First-principles data

With r2SCAN+D3(BJ), we obtain for Al substituting for Cd (next to 4 Te) in Cd4STe3 (Pmm2) (1 in 16) an energy of substitution of 0.8 eV.

Calculations on a (010) slab of orthorhombic TaGaO$_{4}$ (Pbcn) (film 17.4 angstroms in thickness) with HISS yield a calculated direct gap E$_{g}$,dir of 5.551 eV.

With WC, we obtain for a film, in (311) orientation, of Al$_{2}$Pt (ca. 7 Å thick, outermost aluminum exchanged for nickel) a workfunction of 4.0 eV.

Calculations on beryllium incorporated on the magnesium sublattice (Be$_{\mathrm{Mg}}$) in tetragonal Zn$_{3}$MgS$_{4}$ (I-42m) (1 out of 4) with hybrid DFT (HSE06) yield a calculated width of the largest electronic gap close to E$_{F}$ of 3.716 eV and a calculated gap between the highest occupied and lowest unoccupied levels of 3.716 eV. Measurements on Zn0.75Mg0.25S (alloy, P63mc) find a band gap of 3.95 eV (film, 300 K, optical transmission).